| Crystal | Symmetry | System | experiment | Method | Remark | Result |
|---|---|---|---|---|---|---|
| CoPtNi | Imm2 | (0 1 0) surface, slab thickness = 9.1 Å | - | vdW-DF-cx | - | DOS within ~0.2 eV of EF 1.339 states/eV per atom; near-EF spin polarization -67.15 %; largest atomic spin magnetic moment 1.949 μ_B |
| CrSBr | Pmmn | nanosheet, 1 ML | - | LDA+U | - | largest atomic spin magnetic moment 2.857 μ_B |
| FeB-type TiSi | Pnma | (001) surface, 9.9 Å film | - | PBE | - | work function Φ 3.8 eV |
| TiTaNbO6 | C2/m | neutral Ta_{Ti}, 36-atom host supercell, chemical potentials taken from the elemental phases | - | PET-MAD-S 1.6 (machine-learned potential) | - | formation energy 1.1 eV |
| InGaTe2 | P2/m | - | - | LDA | - | DOS within ~0.4 eV of EF 0.427 states/eV per atom |
| Ag3Pd | Pm-3m | (1 1 1) surface, slab thickness = 4.7 Å | - | PET-OMat-S (machine-learned potential) | - | E_surf 0.9 J/m^2 |
| antifluorite Be2B | Fm-3m | Al substituting for Be, 1 in 32 | - | PBEsol | doubtful: it includes the strain energy of another functional's geometry | substitution energy E_sub -0.1 eV |
| half-Heusler MnCoSb | F-43m | (1 1 0) surface, slab thickness = 10.3 Å | - | PBE | - | DOS within ~0.2 eV of EF 0.790 states/eV per atom; near-EF spin polarization 55.69 %; largest atomic spin magnetic moment 3.374 μ_B |
| Zr4CN3 | C2/m | - | - | PBEsol | - | DOS within ~0.2 eV of EF 0.290 states/eV per atom; G_VRH 169.4 GPa; VRH-averaged elastic modulus E 418.3 GPa; Poisson's ratio (Voigt–Reuss–Hill average) 0.234; speed of sound (longitudinal, polycrystalline) 8.219 km/s; polycrystalline shear wave velocity 4.841 km/s |
| WReO6 | Cmmm | - | - | revTPSS | - | DOS within ~0.4 eV of EF 0.211 states/eV per atom |
| rhombohedral graphite (C) | R-3m | O_{C}, 1 out of 32 | - | PBE0@PBE | - | theoretical occupied-unoccupied gap 1.395 eV |
| rhombohedral WS2 | - | nanosheet, 3-layer | - | LDA | doubtful | conduction band minimum below the vacuum level 4.2 eV |
| Mg2ZnO3 | P-3m1 | N_{O} (next to 3 Mg and 3 Zn), +3% biaxial strain in the (0001) plane (cubic {111}), 1 in 12 substituted | - | HSE03 | - | theoretical largest energy gap near the Fermi level 3.019 eV; theoretical occupied-unoccupied gap 0.000 eV; total spin magnetic moment of the cell 1 μ_B; largest atomic spin magnetic moment 0.466 μ_B |
| Ta2Nb2C3N | Cmm2 | - | - | PET-OMAD-S (machine-learned potential) | - | cell volume per atom 11 Å3/atom |
| WTi5C6 | C2/m | (1 0 0) surface, slab thickness = 12.8 Å | - | r²SCAN | doubtful: it includes the strain energy of another functional's geometry | E_surf 1.7 J/m^2 |
| MoS2 | - | Sb substituting for S in a sheet, 7.14% Sb | - | LDA | doubtful | work function Φ 5.7 eV |
| CdMnTe2 | P3m1 | (11-20) surface, slab thickness = 4.5 Å | - | PBEsol | not the ground state | E_surf 0.3 J/m^2 |
| zinc-blende CdS | F-43m | - | formation enthalpy -148 kJ/mol (give or take 0.022, at 298 K, by oxide melt solution calorimetry) | PBEsol | - | enthalpy of formation -0.6 eV atom⁻¹ |
| PtNiAl3 | Cm | Zn_{Al} (next to 6 Al, 2 Ni and 3 Pt), biaxial ε∥ = -0.5% on (11-20), doping level 1/18 | - | AM05 | - | DOS within ~0.4 eV of EF 0.255 states/eV per atom |
| ordered Ga0.8Al0.2As | R3m | - | Ga0.8Al0.2As (alloy, F-43m): band gap 1.7 eV (film, host layers of quantum well solar cell) | PBE | - | theoretical largest energy gap near the Fermi level 0.358 eV; theoretical occupied-unoccupied gap 0.358 eV |
| Ag2CuSn | Pmmn | (1 0 0) surface, slab thickness = 9.4 Å | - | PBE | doubtful | DOS within ~0.2 eV of EF 0.349 states/eV per atom |
| ordered W0.5Mo0.5Se2 | P-1 | Bi_{Mo}, 1 out of 4 | - | r2SCAN+rVV10 | - | theoretical occupied-unoccupied gap 0.000 eV |
| ordered WS1.75Te0.25 | Cm | - | - | PET-MAD-S 1.6+D3(BJ) (machine-learned potential) | - | enthalpy of formation -0.9 eV atom⁻¹ |
| LaCe2Ir9 | R3m | - | - | r²SCAN | - | enthalpy of formation -0.6 eV atom⁻¹ |